Calculated properties

TaMo4 (I4/m) | PBEsol | volume 15.7 Å³ per atom
tetragonal MgCa₄O₅ (I4/m) | HSE06 | volume 13.0 Å³ per atom
orthorhombic TiTaW₄ (Cmmm) | PET-OMAD-S (machine-learned potential) | volume 16.0 Å³ per atom
TiAgB (Cmcm), +1.2% biaxial strain in the (100) plane | PBEsol | volume 12.4 Å³ per atom
cubic La₃ScO (Pm3̄m) | LDA | volume 24.8 Å³ per atom
Mg2Zn2S3Se (R3m) | PET-OMAD-S (machine-learned potential) | volume 21.6 Å³ per atom
monoclinic SnSTe (P2₁/c) | r2SCAN+rVV10 | volume 33.1 Å³ per atom
hexagonal potassium dichloroiodate (P6₃/mmc) | r2SCAN | volume 41.8 Å³ per atom; vs measured: KICl2 (P21/c): volume = 33.47 Å³/atom (diffraction)